DFT results

Compound & Symmetry & System & experiment & Method & Remark & ω_max(Γ) [1/cm] \\
\hline
MgY3C & Pm-3m & uniaxial [110] strain of +3%, laterally clamped & - & HSE06 & without LO-TO splitting & 286 \\
YCo2P2 & I4/mmm & (100) biaxial strain, ε = -1.6% & - & r²SCAN & without LO-TO splitting & 414 \\
GaAlAs2 & P21/m & - & - & PBEsol & without LO-TO splitting & 355 \\
Hf2WSn3 & R-3m & - & - & HSE06 & without LO-TO splitting & 300 \\
TiNbCr4 & F-43m & - & - & SevenNet-0 (machine-learned potential) & without LO-TO splitting & 343 \\
NiV & Pm-3m & fixed MoV cell & - & r²SCAN & without LO-TO splitting & 201 \\
ordered Ge0.75Si0.25C & Pm & - & - & PBEsol & without LO-TO splitting & 1082 \\
In4GeBi2S & I-42m & - & - & PET-MAD-S 1.6 (machine-learned potential) & without LO-TO splitting & 213 \\
Pd2P & Fm-3m & - & - & r²SCAN & without LO-TO splitting & 259 \\
TiV4W & F-43m & -2% biaxial strain in the (001) plane & - & SevenNet-l3i5 (machine-learned potential) & without LO-TO splitting & 297 \\
SrAgSi & P63/mmc & - & - & r²SCAN & without LO-TO splitting & 281 \\
Nb2CrFe & Fm-3m & - & - & HSE06 & without LO-TO splitting & 296 \\
Ag2In2Sb & P-3m1 & - & - & HSE06 & without LO-TO splitting & 115 \\
zinc germanate & I-42d & under 9 GPa & Zn2GeO4 (R-3) at ambient pressure: highest zone-centre phonon = 802 cm⁻¹ (micro-Raman) & r2SCAN+D3(BJ)-ATM & without LO-TO splitting & 802 \\
CdSn3Se4 & P4/mmm & - & - & PBEsol & without LO-TO splitting & 147 \\
AgGa3As2S2 & P-4m2 & fixed AgGa3As2Se2 cell & - & r²SCAN & without LO-TO splitting & 312 \\